1. orthorhombic dinickel silicide (Ni2Si) [Pnma], (101) facet, outer planes as cut: Si/Ni/Ni/Ni at depths of 0.0/0.2/0.3/0.7 Å, axes: 5.0 × 3.7 × 7.0 Å: rev-vdW-DF2 (remark: not checked against measurements) workfunction 4.92 eV; vs experiment: Ni2Si (Pnma): work function = 4.9 eV
2. W(2 ML)/Mo(110) (pseudomorphic): RPBE (remark: the added element's arrangement is assumed) workfunction 4.67 eV
3. Ru [P63/mmc], (10-15) surface, outer planes as cut: Ru/Ru/Ru/Ru at depths of 0.0/0.7/0.8/1.5 Å: r2SCAN+rVV10//rev-vdW-DF2 (remark: not checked against measurements) workfunction 4.68 eV; vs experiment: Ru (hcp, P63/mmc): work function = 4.71 eV (298 K)
4. orthorhombic hafnium monosilicide (HfSi) [Pnma], (201) facet, outer planes as cut: HfSi/Hf/Hf/HfSi at depths of 0.0/0.6/0.7/1.3 Å, axes: 6.9 × 3.8 × 5.2 Å: RPBE//rev-vdW-DF2 (remark: not checked against measurements) workfunction 3.89 eV
5. orthorhombic iridium monosilicide (IrSi) [Pnma], (102) facet, outer planes as cut: Ir/Ir/Si/Ir at depths of 0.0/0.5/1.1/1.4 Å, axes: 5.6 × 3.3 × 6.3 Å: r2SCAN+rVV10//rev-vdW-DF2 (remark: not checked against measurements) workfunction 4.73 eV; vs experiment: IrSi (Pnma): work function = 5.08 eV (photoemission in UHV)
6. Cu(100) with Au in a quarter of its top layer: r2SCAN+rVV10 (remark: the added element's arrangement is assumed) workfunction 4.79 eV
7. orthorhombic Rh2Si [Pnma], (101) facet, outer planes as cut: Rh/Si/Si/Rh at depths of 0.0/0.2/1.3/1.5 Å, axes: 5.5 × 3.9 × 7.4 Å: rev-vdW-DF2 (remark: not checked against measurements) workfunction 4.75 eV
8. Al [Fm-3m], (100) surface, unreconstructed: LDA on rescaled PBEsol geometries (remark: not checked against measurements) workfunction 4.43 eV; vs experiment: work function = 4.3 eV (single crystal, (100) face, photoelectric threshold)
9. cubic nickel monoaluminide (NiAl) [Pm-3m], (6 5 -1) surface plane, unreconstructed, vicinal to (110): LDA on rescaled PBEsol geometries (remark: not checked against measurements) workfunction 4.87 eV
10. Al3Ti [I4/mmm], (213) surface, outer planes as cut: Ti/Al/Al/Al at depths of 0.0/0.4/0.7/1.1 Å, axes: 3.8 × 3.8 × 8.6 Å: optB88-vdW//rev-vdW-DF2 (remark: not checked against measurements) workfunction 3.88 eV
11. tetragonal molybdenum disilicide (MoSi2) [I4/mmm], (101) facet, outer planes as cut: Si/Mo/Si/Si at depths of 0.0/1.0/2.0/3.0 Å, axes: 3.2 × 3.2 × 7.9 Å: optB88-vdW//rev-vdW-DF2 (remark: not checked against measurements) workfunction 5.16 eV; vs experiment: MoSi2 (I4/mmm): work function = 4.73 eV
12. orthorhombic titanium monosilicide (TiSi) [Pnma], (210) facet, outer planes as cut: Si2/Si2/Ti2/Ti2 at depths of 0.0/1.6/1.8/2.3 Å, axes: 6.5 × 3.6 × 5.0 Å: rev-vdW-DF2 (remark: not checked against measurements) workfunction 5.13 eV
13. tetragonal tantalum trialuminide (Al3Ta) [I4/mmm], (103) facet, outer planes as cut: Ta/Al/Al/Al at depths of 0.0/0.6/1.1/1.7 Å, axes: 3.8 × 3.8 × 8.6 Å: r2SCAN+rVV10//rev-vdW-DF2 (remark: not checked against measurements) workfunction 3.83 eV; vs experiment: Al3Ta (phase not stated): work function = 3 eV (1500 K, approximate)